Computed values

| Compound | Symmetry | Case | Theory | Remark | Result | experimental value |
|---|---|---|---|---|---|---|
| LiH | Fm-3m | +1.5% uniaxial strain along [110] | PBE+D3(BJ) | - | energy difference ΔE with respect to the unstrained lattice 0.549 meV/atom; longitudinal stress in uniaxial tension (+) or compression (−) 1.588 GPa | - |
| Si2CGe | P-4m2 | +2% biaxial strain in the (001) plane | PBE | - | strain perpendicular to the (001) plane -1.678 % | - |
| trigonal CrMoN2 | P-3m1 | - | TPSS | - | N(E) within ~0.2 eV of E_F 0.672 states/eV per atom; ⟨v_F⟩ 4.391 10⁵ m/s | - |
| WC-type tantalum(IV) carbide | - | - | LDA | - | E_f -0.25 eV atom⁻¹ | TaC (Fm-3m): formation enthalpy = -144.1 kJ/mol (298 K) |
| monoclinic CSi2O6 | C2 | - | PBEsol | - | hole conductivity effective mass (directional harmonic mean) 2.696 m_0; G_H 61.77 GPa; polycrystalline Young's modulus (Hill) 147.2 GPa; VRH Poisson's ratio 0.192; polycrystalline longitudinal sound velocity 7.444 km s⁻¹ | - |
| tetragonal ordered MgS0.5Se0.5 | P-4m2 | - | CHGNet 0.3.0 (machine-learned potential) | - | cell volume per atom 25.1 Å³/atom | - |
| EuTiO3 | I4/mcm | - | r2SCAN | doubtful | N(E) within ~0.4 eV of E_F 0.809 states/eV per atom; degree of spin polarisation around E_F 74.73 % | - |
| monoclinic HfSSe | C2/m | - | PBE+D3(BJ) | - | unit-cell edge length a 13.42 Å; unit-cell parameter b 3.660 Å; c lattice constant 6.329 Å; density ρ 6.960 g/cm³; mean nearest-neighbour distance 2.583 Å; β (conventional cell) 117.3 deg | - |
| monoclinic Ge3N2P2 | Pm | biaxial ε_∥ = -1%, (001) plane | PBE | - | cell volume per atom 16.3 Å³/atom | - |
| beta-gallium monosulfide | - | - | PBEsol+D3 | - | cell volume per atom 21.0 Å³/atom | volume = 21.57 Å³/atom (diffraction) |
| Cu2PF | R-3m | at 4 GPa | PBEsol | - | volumetric change -3.821 % | - |
| ZnGe4S5 | I4/mmm | at 2 GPa | PBE | - | theoretical bandgap 0.00 eV | - |